β-Cu2HgI4 (I-42m) by r2SCAN -> refractive index for light polarized perpendicular to the c axis 2.532, n (E ∥ c) 2.569 [experiment: Cu2HgI4 (I-42m): refractive index = 2.168 (film, at 1064 nm)]
ZnInGaTe3S (P1, #1) by r2SCAN and r2SCAN+rVV10 -> refractive index n for polarisation along θ = 46° from z, φ = 136° from x 2.781, refractive index n for polarisation along θ = 81° from z, φ = 37° from x 2.823, refractive index n for polarisation along θ = 46° from z, φ = −62° from x 2.898
SrSi7P10 (P1, #1) by r2SCAN -> refractive index n for polarisation along θ = 78° from z, φ = 165° from x 3.151, refractive index n for polarisation along θ = 40° from z, φ = 60° from x 3.158, refractive index n for polarisation along θ = 53° from z, φ = −95° from x 3.255
La2SeSF2 (P4mm, #99) by r2SCAN -> refractive index for light polarized perpendicular to the c axis 2.433, n (E ∥ c) 2.173
RbBe2(BO3)F2 (R32, #155) by r2SCAN -> refractive index for light polarized perpendicular to the c axis 1.494, n (E ∥ c) 1.422
CuGaSnS4 (I-4, #82) by r2SCAN -> refractive index for light polarized perpendicular to the c axis 2.711, n (E ∥ c) 2.632
Ba8HfTi7O24 (I4mm) by r2SCAN -> refractive index for light polarized perpendicular to the c axis 2.352, n (E ∥ c) 2.239
K2NiF4-type SrLaCoO4 (I4mm, #107) by r2SCAN and r2SCAN+U -> refractive index for light polarized perpendicular to the c axis 2.501, n (E ∥ c) 2.415
Hg2GeSiP4 (I-4) by r2SCAN -> refractive index for light polarized perpendicular to the c axis 3.629, n (E ∥ c) 3.588
Ba2YInTe5 (Cmc2_1, #36) by r2SCAN -> refractive index for light polarized along the a axis 2.820, n (E ∥ b) 2.653, n (E ∥ c) 2.773
CuAlSiSe4 (I-4, #82) by r2SCAN -> refractive index for light polarized perpendicular to the c axis 2.553, n (E ∥ c) 2.597
Sn3(PO4)F3 (R3, #146) by r2SCAN -> refractive index for light polarized perpendicular to the c axis 1.838, n (E ∥ c) 1.834
YBO2Te (Cmc2_1, #36) by r2SCAN -> refractive index for light polarized along the a axis 2.417, n (E ∥ b) 1.884, n (E ∥ c) 2.112
Bi3InS6 (Cmc21) by r2SCAN and r2SCAN+rVV10 -> refractive index for light polarized along the a axis 3.383, n (E ∥ b) 3.294, n (E ∥ c) 3.363
Zr3GeO8 (I-42m, #121) by r2SCAN -> refractive index for light polarized perpendicular to the c axis 2.216, n (E ∥ c) 2.131
MgS (R3m) by r2SCAN -> refractive index for light polarized perpendicular to the c axis 1.937, n (E ∥ c) 1.944 [experiment: MgS (B1, Fm-3m): refractive index = 2.271 (at 589 nm); MgS (Fm-3m): refractive index = 2.268 (at 589 nm, 298 K)]
Cs2S3 (Cmc2_1, #36) by r2SCAN and r2SCAN+rVV10 -> refractive index for light polarized along the a axis 2.053, n (E ∥ b) 1.840, n (E ∥ c) 1.869
majindeite (Mg2Mo3O8) by r2SCAN -> refractive index for light polarized perpendicular to the c axis 2.986, n (E ∥ c) 1.885
Cd5TeS4 (I-4m2, #119) by r2SCAN and r2SCAN+rVV10 -> refractive index for light polarized perpendicular to the c axis 2.466, n (E ∥ c) 2.432